First-principles data

Crystal & Space group & System & observed & Functional & Remark & Result \\
\hline
magnesium zinc nitride Mg8ZnN6 & P6_3/mcm, no. 193 & - & - & HSE06 & - & computed VBM–CBM gap 2.2 eV \\
Po4O16SeTe3 & P1, no. 1 & - & - & r2SCAN+rVV10 & - & mass density 7.21 g cm⁻³; decomposition energy (negative if stable) 30 meV/atom; cohesive energy per atom 3.81 eV per atom \\
yttrium zinc fluoride YZnF5 & C2/c, no. 15 & - & - & r²SCAN & - & computed VBM–CBM gap 5.9 eV \\
TeO2 & P42/mbc & - & TeO2 (P41212): volume = 14.66 Å³/atom (diffraction) & r2SCAN+rVV10 & - & mean atomic volume 16 A^3/atom \\
Hf12Ga4Sn5B12 & P321 & - & - & r²SCAN & - & shear modulus μ 110 GPa; E-modulus 266 GPa \\
intermetallic CsPt4Al4 & I422, no. 97 & - & - & r²SCAN & - & net magnetization 0.0 μB/atom \\
sodium strontium tantalum oxide NaSr2Ta5O10 & P2_1/m, no. 11 & - & - & r²SCAN & - & formation energy per atom -2.8 eV per atom \\
ScSeS & Pnma, no. 62 & (112) facet & - & r2SCAN+rVV10 & perhaps lowered by a distortion & surface energy per unit area 0.2 J/m² \\